First-principles data

Compound & Space group & Case & Theory & Remark & Result & expt. \\
\hline
tsumoite (BiTe) & - & substitutional tin on the bismuth site (SnBi) (site 3 of 3), 1/18 substitution & PBE+D3(BJ) & doubtful & total spin magnetic moment of the cell 0.435 μB; max. atomic spin moment m_s 0.035 μB & - \\
Ga4AlAs5 & R3m & neutral Ga vacancy (site 3 of 4), 30-atom cell & vdW-DF2 & doubtful & total spin magnetic moment of the cell 0.241 μB; max. atomic spin moment m_s 0.076 μB & - \\
Ti4Al2CN & P-3m1 & (10-10) surface, 13.0 Å film & DFT-PBEsol & - & surface energy per unit area 2.83 J/m2 & - \\
AsNbPTa & P3m1, trigonal & (11-20) face, slab thickness = 5.1 Å & DFT-PBE & - & workfunction 4.46 eV & - \\
Zr2CSe & R-3m & Pb substituting for Zr, 1 in 14 & DFT-r2SCAN & doubtful: it includes the strain energy of another functional's geometry & substitution energy E_sub 4.66 eV & - \\
Bi2Li3Y & P-3m1, trigonal & (10-10) face, slab thickness = 8.1 Å & DFT-PBEsol & doubtful: it includes the strain energy of another functional's geometry & surface energy per unit area 0.86 J/m2 & - \\
GeMg4N8Si2Sn & P1, triclinic & - & r2SCAN+D3(BJ)-ATM & - & relative permittivity ε_r (electronic contribution, averaged over directions) 4.553; n_avg (long-wavelength limit, mean over directions) 2.134 & - \\
Ag2Al5Co & P-3m1, trigonal & substitutional germanium on the aluminum site (GeAl) (next to 3 Ag and 9 Al), 1/20 substitution & DFT-PBE & - & density of states within about 0.4 eV of the Fermi energy 0.438 states/eV per atom; spin polarization ratio near the Fermi energy -10.90 %; total spin magnetic moment of the cell 2.493 μB; max. atomic spin moment m_s 0.670 μB & - \\
pyrite-type PdSe2 & - & - & DFT-PBEsol & - & density of states within about 0.4 eV of the Fermi energy 0.560 states/eV per atom & - \\
VNi3Te8 & C2/m & sheet, 1 layer & r2SCAN+rVV10 & - & density of states within about 0.2 eV of the Fermi energy 0.398 states/eV per atom; spin polarization ratio near the Fermi energy 36.50 %; max. atomic spin moment m_s 1.802 μB & - \\
CdHfO3 & C2/m, monoclinic & (001) face, slab thickness = 21.2 Å & HSE06@PBE & - & IP 7.31 eV & - \\
Mo3N4Ta & P-3m1, trigonal & - & PET-OMAD-S (machine-learned potential) & - & volume 10.0 Å^3/atom & - \\
CeGe2Mn2 & I4/mmm, tetragonal & (100) face, slab thickness = 3.9 Å & PET-OMat-S (machine-learned potential) & - & surface energy per unit area 1.46 J/m2 & - \\
alpha-Si2Sr & - & (001) face, slab thickness = 6.6 Å & DFT-r2SCAN & - & surface energy per unit area 0.92 J/m2 & - \\
NbBi & I41md & (110) surface, 8.2 Å film & WC & - & workfunction 4.00 eV & - \\
chalcopyrite AgGaS2 & - & neutral silver interstitial (Ag_i), 32-atom supercell & DFT-r2SCAN & - & calculated maximum gap around the Fermi energy 1.206 eV; calculated gap between the highest occupied and lowest unoccupied levels 0.000 eV & undoped AgGaS2 (I-42d): band gap 2.56 eV \\
Ag2CO3 & P21/m & (001) surface, 14.8 Å film & DFT-r2SCAN & - & electron affinity 5.37 eV & - \\
Ge2HfSi2Ti3 & Fmmm, orthorhombic & - & PET-OMat-S (machine-learned potential) & - & E_form -0.47 eV/atom & - \\
Pt2Mo-type VNi2 & Immm & (001) surface, 11.4 Å film & PW91 & doubtful: it includes the strain energy of another functional's geometry & surface energy per unit area 2.63 J/m2 & - \\
O4TiV & Cmmm, orthorhombic & (100) face, slab thickness = 9.7 Å & DFT-PBEsol & - & surface energy per unit area 0.73 J/m2 & - \\
N2NbTa & Imm2, orthorhombic & - & DFT-r2SCAN & doubtful & density of states within about 0.2 eV of the Fermi energy 0.043 states/eV per atom & - \\
CdSe5Zn4 & R3m, rhombohedral & (11-20) face, slab thickness = 8.2 Å & rev-vdW-DF2 & - & IP 5.86 eV & - \\
GeSi2 & P3m1, trigonal & substitutional arsenic on the silicon site (AsSi) (next to 3 Ge and 1 Si), 1/16 substitution & MS2 & doubtful: it includes the strain energy of another functional's geometry & substitution energy E_sub 0.51 eV & - \\
wurtzite CdTe & P63mc & - & DFT-PBEsol & - & volume 34.2 Å^3/atom & CdTe (F-43m): volume 34.01 Å³/atom (diffraction) \\